DFT results

RhPd3 (space group Pmmn) (at the lattice parameters of RhNi3) was studied in MACE-MPA-0 (machine-learned potential), where its shear modulus (Hill average) equals 173.1 GPa, its Young's modulus (Hill average) equals 473.1 GPa, its Poisson's ratio (Hill average) equals 0.367, its longitudinal speed of sound in a polycrystal equals 7.459 km/s, its transverse speed of sound in a polycrystal equals 3.422 km/s and its elastic Debye temperature equals 503.5 K.
Within hybrid DFT (HSE06), Na4Y2ScInS8 (space group C2/m) is found to have a computed band gap of 2.21 eV.
In2AlP2As (space group P3m1) (biaxially strained by -0.8% in the (0001) plane) was studied in DFT (r2SCAN), where its volume equals 24.4 Å³ per atom.
Measurements on C6H8N2O3 (C2/c) at ambient pressure find a volume of 9.15 Å³/atom (120 K, diffraction). C6H8N2O3 (space group C2/c) (3 GPa) was studied in r²SCAN+D3(BJ), where its volume equals 7.7 Å³ per atom.
BaTaO3 (space group Pm-3m) was studied in hybrid DFT (HSE06), where its formation energy equals -2.92 eV per atom.
Mg2HgS2Te (space group Imm2) was studied in DFT-PBEsol, where its density equals 4.634 g/cm³, its mean distance to the nearest neighbour equals 2.523 Å, its lattice constant a equals 4.255 Å, its lattice constant b equals 12.62 Å, its lattice constant c equals 5.885 Å and its mean distance from the Mg site to its 4 nearest neighbours equals 2.544 Å.
MgTaCo2 (space group Fm-3m) (at the lattice parameters of MgZrCo2) was studied in PBEsol+DMFT, where its largest lasting moment of a d shell in the paramagnet equals 0.421 μB, its largest instantaneous moment of a d shell equals 1.457 μB and its mass enhancement of the quasiparticles equals 1.773.
In experiments on C4N5S3 (P-1), a = 4.446, b = 8.407, c = 9.671 Å (single crystal, 293 K, single-crystal X-ray diffraction, on the paper's own axes). Within r²SCAN+D3(BJ), C4N5S3 (space group P-1) (uniaxial strain ε = -1% along [010]) is found to have a lattice constant a of 4.173 Å, a lattice constant b of 8.321 Å, a lattice constant c of 9.896 Å, a density of 2.204 g/cm³, a mean distance to the nearest neighbour of 1.427 Å and a shortest distance from S to its first shell of neighbours of 1.620 Å.
Within r²SCAN+rVV10, Re2Ag (space group Fmmm) is found to have a formation energy of 0.46 eV per atom.
Within DFT-PBEsol, Ca2OS (space group I-42d) is found to have an electron effective mass of 0.34 electron masses.
Within DFT-PBEsol, B8P6SbAs (space group Amm2) (uniaxial strain ε = -3.6% along [001]) is found to have an electron effective mass of 0.29 electron masses.
Sr2CoPd3Ge4 (space group P-4m2) was studied in MS-PBEl (remark: doubtful: it includes the strain energy of another functional's geometry), where its formation energy equals -0.63 eV per atom.
Sr2PdGa3 (space group Fmmm) was studied in DFT-PBEsol, where its formation energy equals -0.54 eV per atom.
Experimentally, NaNbO3 (Pbcm) has a volume of 11.89 Å³/atom (diffraction). Within DFT (LDA), NaNbO3 (space group P4mm) is found to have a volume of 11.9 Å³ per atom.
Within MVS, CoCuAl5 (space group R3m) is found to have a magnetic moment of 0.13 μB per atom.
Within PET-OMat-S (machine-learned potential), Pd12AuSn3 (space group P4/mmm) (uniaxial strain ε = -1% along [001]) is found to have an energy relative to the unstrained cell of 0.377 meV/atom and a uniaxial stress, positive in tension of -0.730 GPa.